DFT results

Task: estimate the r2SCAN result for the hydrogen interstitial in Nb$_6$BiTe (P4/nmm) (remark: in a cell of 32 atoms).
Answer: binding energy of an extra hydrogen atom to the host lattice 0.54 eV and effective volume of one added hydrogen atom 3.1 Å³

Q: What does HSE06 give for AgSc$_{15}$O$_{15}$(SeO$_3$)$_7$(SeO$_4$) (P1)?
A: The computed bandgap energy is 3.3 eV.

Task: estimate the r2SCAN+rVV10 result for CaZrS$_3$ (R$\bar{3}$).
Answer: E$_{form}$ -2.0 eV atom⁻¹

Task: estimate the r2SCAN result for Ca$_5$Au$_2$Sb (I4/mcm).
Answer: E$_{form}$ -0.8 eV atom⁻¹

Q: What does r2SCAN give for Zr2SnGeSbTe (P4mm)?
A: The bulk modulus B$_0$ is 95 GPa.

Q: What does r2SCAN give for FeSi$_{22}$O$_{44}$(PO$_4$) (P1)?
A: The volume per atom is 13 Å3/atom.

Task: estimate the r2SCAN result for Ti$_7$MoN$_8$ (Amm2).
Answer: E$_{form}$ -1.7 eV atom⁻¹

Q: What does r2SCAN give for the (011) surface of LiSrBiMoO6 (Pna21)?
A: The surface energy γ is 0.5 J m⁻².

Task: estimate the r2SCAN result for Ba$_2$ThZrO$_6$ (P2$_1$/c).
Answer: mass density 6.96 g/cm3, E$_{compound}$ − E$_{competing}$ phases 34 meV atom⁻¹ and E$_{coh}$ 6.85 eV atom⁻¹

Task: estimate the HSE06 result for LaBi2CuO4Br2 (C222).
Answer: computed E$_g$ (direct) 2.74 eV, computed E$_g$^SOC 1.95 eV, mass density 6.79 g/cm3 and E$_{compound}$ − E$_{competing}$ phases 42 meV atom⁻¹

Task: estimate the the study of adsorption in HSE06 (starting from r2SCAN+rVV10's structures) result for the (001) surface of NiPtP$_4$ (P2$_1$/c) (slab: large).
Answer: CO adsorption energy (HSE06) -0.49 eV

Q: What does r2SCAN give for LTO La$_2$CuO$_4$?
A: The mass density is 7.07 g/cm3, the E$_{compound}$ − E$_{competing}$ phases is 25 meV atom⁻¹ and the E$_{coh}$ is 6.15 eV atom⁻¹.
In experiments on La2CuO4 (Cmce), the density is 7.03 g/cm³ (single crystal, annealed in N2).

Q: What does r2SCAN give for Co$_3$In$_6$Te (I4/mmm)?
A: The bulk modulus B$_0$ is 65 GPa.

Task: estimate the HSE06 result for LiBaP (P-6m2).
Answer: volume per atom 25 Å3/atom

Task: estimate the r2SCAN result for the (100) surface of HfGe7O16 (P2).
Answer: surface energy γ 1.1 J m⁻²

Q: What does r2SCAN give for Pd$_2$AuGe (Pnma)?
A: The E$_{form}$ is -0.3 eV atom⁻¹.

Task: estimate the r2SCAN result for the (102) surface of ordered Ta$_{0.5}$Nb$_{0.5}$ (P4$_2$/mmc).
Answer: surface energy γ 2.4 J m⁻²

Q: What does r2SCAN give for KSr$_2$PCl$_2$ (P6$_3$/mmc)?
A: The modulus of rigidity is 17 GPa and the modulus of elasticity is 42 GPa.

Q: What does HSE06 give for ordered Cd$_{0.25}$Zn$_{0.75}$O (Pmn2$_1$)?
A: The computed bandgap energy is 2.0 eV.
As measured, Cd0.25Zn0.75O (alloy, P63mc) has a band gap of 2.46 eV (film, near-band-edge luminescence).

Q: What does r2SCAN give for Ru3Si (P4/mmm)?
A: The total magnetic moment per atom is 0.0 μB per atom.

Task: estimate the r2SCAN result for TlTi$_4$V$_2$O$_4$N$_4$ (P2$_1$).
Answer: volume per atom 12 Å3/atom

Task: estimate the r2SCAN result for Fe$_3$Al (P4/mmm).
Answer: maximum local magnetic moment 2.76 μB, magnetisation μ$_{0M}$ 1.77 T, absolute value of the spin polarization at E$_F$ 24 % and FM stabilisation energy against the most favourable competing order 35 meV per magnetic atom
Measurements on Fe3Al (Fm-3m) find an ordered moment of 2.18 μB (for Fe) and a saturation magnetisation of 1.4 T.

Q: What does r2SCAN give for Hf(CN$_2$)$_2$ (R$\bar{3}$)?
A: The bulk modulus B$_0$ is 40 GPa.

Task: estimate the r2SCAN+U+rVV10 result for Co16MoO4(TeO6)4(TeO3)3 (P1).
Answer: total magnetic moment per atom 0.4 μB per atom

Task: estimate the HSE06, on the structure from r2SCAN, of the electrons alone, at long wavelengths result for Ba$_8$Sr$_8$Ca$_7$GdMo$_8$O$_{47}$N (P1).
Answer: n 2.041 and birefringence 0.012

Task: estimate the a learned potential (on structures that it relaxed and DFT didn't) result for Zr$_5$ZnSb$_2$ (I4/mcm) (ion: Zr, by: vacancy, directions: 1).
Answer: ML-potential V_Zr hopping barrier E$_{mig}$ for the easiest percolating pathway 0.93 eV

Q: What does r2SCAN give for the (100) surface of Nb10ZnAl4 (P42/mnm)?
A: The surface energy γ is 2.4 J m⁻².

Q: What does r2SCAN+rVV10 give for La3ZnGaS7 (P63)?
A: The volume per atom is 23 Å3/atom.

Task: estimate the HSE06 result for Sr7BeMn16F48 (P31m) (remark: the magnetic order is undecided).
Answer: total magnetic moment per atom 0.0 μB per atom

Task: estimate the HSE06 result for BaLaInHfO6 (Pc).
Answer: computed bandgap energy 5.7 eV

Q: What does r2SCAN+U give for Y$_8$BiMn$_7$O$_{24}$ (P$\bar{1}$)?
A: The modulus of rigidity is 62 GPa and the modulus of elasticity is 166 GPa.

Q: What does the study of a magnetic slab (r2SCAN) give for ordered CoSe$_{0.375}$S$_{1.625}$ (R3)?
A: The surface enhancement of the magnetic moment of the most magnetic element is 0.01 μB.